Simulation summary

| formula | symmetry | system | theory | remark | result | experiment |
|---|---|---|---|---|---|---|
| C₂SiZr | P3m1 | - | SCAN | - | calculated max. energy gap near EF 1.393 eV; calculated energy of the lowest unoccupied state relative to the highest occupied state 1.393 eV | - |
| GeSnTe₂ | P4/mmm | - | r2SCANh | doubtful: it includes the strain energy of another functional's geometry | SnTe–GeTe mixing energy (Fm3̄m endmembers as reference) 40.38 meV atom⁻¹ | - |
| 4H-CSi (101̄0) surface | - | hydrogen-terminated film, 10.7 Å thick | HSE06@PBE | - | electron affinity (EA) 2.03 eV | - |
| Cs₂F₅GaHLi | Cm | - | PET-MAD-S 1.6 (machine-learned potential) | - | ΔEf -2.64 eV per atom | - |
| FeSi-type AlPt | - | - | DFT-PBEsol | doubtful | density of states within about 0.2 eV of the Fermi energy 0.166 states/eV per atom | - |
| TaNb3Se16I2 | I222 | - | DFT-PBEsol | - | mean separation ⟨d⟩ between niobium and its 8 closest neighbors 2.648 Å | - |
| HfO₂ (001) surface | Pbca | 10.1 Å thick layer | DFT (r2SCAN) | - | surface energy σ 1.85 J m⁻² | - |
| fluorite-type LuH2 | Fm-3m | neutral Lu vacancy, 24-atom cell, Lu-rich | DFT (r2SCAN) | - | defect formation energy 3.36 eV | - |
| AgBiCs₂F₆ | Fm3̄m | neutral Cs vacancy, cell size N_atoms = 30 | DFT (r2SCAN) | - | mean radial displacement of the defect's first coordination shell (positive outward) 0.105 Å; maximum host-atom displacement Δr_max 0.164 Å | - |
| anatase-type O₂Zr (001) surface | - | 8.1 Å thick layer | DFT-PBE | - | surface energy σ 1.10 J m⁻² | O2Zr (monoclinic, P21/c): mean surface energy = 2.9 J/m² (surface enthalpy, hydrated surface, averaged over facets, calorimetry on nanoparticles) |
| Ge₂HfTi (010) surface | Amm2 | 5.7 Å thick layer | DFT-PBEsol | - | ⟨dNN⟩ 2.656 Å; film thickness (nucleus to nucleus) 4.117 Å; closest atom–atom distance 2.593 Å | - |
| Ge₃O₈Si | C2 | - | DFT (r2SCAN) | - | mean separation ⟨d⟩ between silicon and its 4 closest neighbors 1.621 Å; mean separation ⟨d⟩ between germanium and its 4 closest neighbors 1.742 Å | - |
| Mn3O4 | I41/amd | Cr substituting for Mn (site 1 of 2), 1 in 12 | PBE+U | doubtful: the moment doesn't fit the electron count, so bands are partly filled on this k-mesh | calculated max. energy gap near EF 0.644 eV; calculated energy of the lowest unoccupied state relative to the highest occupied state 0.000 eV | - |
| CoAl | - | (110) film, about 10 Å thick | DFT-PBE | - | work function 4.86 eV | - |
| AuAgI2 | R3m | (11-20) surface, 6.8 Å film | PBE0@PBE | doubtful: the cells may differ in a second way, such as a distortion that only some of them made, so their differences needn't come from the stated change | ionization energy 6.59 eV | - |
| Al₂CdS₄ | C2 | - | DFT-PBEsol | - | electron effective mass 0.27 m_0 | - |
| N₄Nb₃Ta | P6̄m2 | B replacing N (next to 6 Nb), 1 out of 16 | DFT-PBEsol | - | substitution energy E_sub 3.12 eV | - |
| AlGa₅N₆ | P31m | neutral Ga vacancy (site 2 of 2), cell size N_atoms = 36 | DFT-PBE | - | calculated energy of the lowest unoccupied state relative to the highest occupied state 0.105 eV | - |
| akimotoite (MgO₃Si) | R3̄ | (0001) surface, 9.1 Å thick layer | PBE0@PBE | - | electron affinity (EA) 0.64 eV | - |
| AgCl₂Cu | P3m1 | - | SevenNet-0 (machine-learned potential) | - | incompressibility 43 GPa | - |
| CaMg₂O₈P₂ | R3m | - | DFT-PBEsol | - | direction-averaged optical dielectric constant 3.159; zero-frequency electronic refractive index (directional average) 1.777; birefringence (ne − no) 0.024 | - |
| rock-salt BaSe (001) surface | - | 13.3 Å thick layer | r2SCAN+D3(BJ) | - | ionization energy 4.40 eV | BaSe (cubic, Fm-3m): ionisation energy = 4.7 eV (298 K, photoelectric threshold) |
| FeSb₂ (010) surface | Pnnm | 13.0 Å thick layer | DFT-PBE | - | ⟨dNN⟩ 2.564 Å; film thickness (nucleus to nucleus) 11.83 Å; closest atom–atom distance 2.548 Å | - |
| C | Fmmm | - | rVV10 | - | lattice parameter a 2.471 Å; cell length b 4.277 Å; c 6.814 Å; calculated density 2.216 g/cm^3; ⟨dNN⟩ 1.425 Å; avg. interlayer spacing 3.407 Å | a = 2.456, b = 4.254, c = 6.696 Å (diffraction, on the paper's own axes); C (hexagonal diamond (lonsdaleite, 2H), P63/mmc): density = 3.52 g/cm³ (theoretical density from lattice constants) |
| CoRh | P6̄m2 | - | PET-OMat-S (machine-learned potential) | - | ΔEf 0.04 eV per atom | - |
| AsNb₄P₃ | C2 | Hf replacing Nb (site 2 of 3), 6.25% Hf doping | DFT-PBE | - | lattice parameter a 4.784 Å; cell length b 11.55 Å; c 4.784 Å; doped-site bond distance d_avg, averaged over the 6 nearest neighbours 2.615 Å; lattice volume change on a per-atom basis 0.844 % | - |
| CSTl₂V | P6̄m2 | Pb replacing Tl, 25% Pb doping | DFT-PBEsol | - | density of states within about 0.4 eV of the Fermi energy 0.529 states/eV per atom; spin polarization ratio near the Fermi energy 43.63 %; total spin moment ms of the cell 1.553 Bohr magnetons; maximum local spin moment 1.025 Bohr magnetons | - |
| Sc2Ge2S5 | P-3m1 | sheet, 2 layers | hybrid DFT (HSE06) | - | calculated VBM–CBM gap 1.42 eV | - |
| Fe₃Ge (111) surface | Pm3̄m | 6.3 Å thick layer | DFT (r2SCAN) | - | maximum local spin moment 2.813 Bohr magnetons | - |
| MnSnAs2O8 | C2/m | - | DFT (r2SCAN) | doubtful: it includes the strain energy of another functional's geometry | ΔEf -1.61 eV per atom | - |
| Al₂NiPt | I4/mmm | neutral Pt antisite on the Ni site, cell size N_atoms = 32 | DFT (r2SCAN) | - | density of states within about 0.4 eV of the Fermi energy 0.378 states/eV per atom | - |
| LaO₃Y (112̄0) surface | P3m1 | 9.5 Å thick layer | BLYP | - | ionization energy 3.95 eV | - |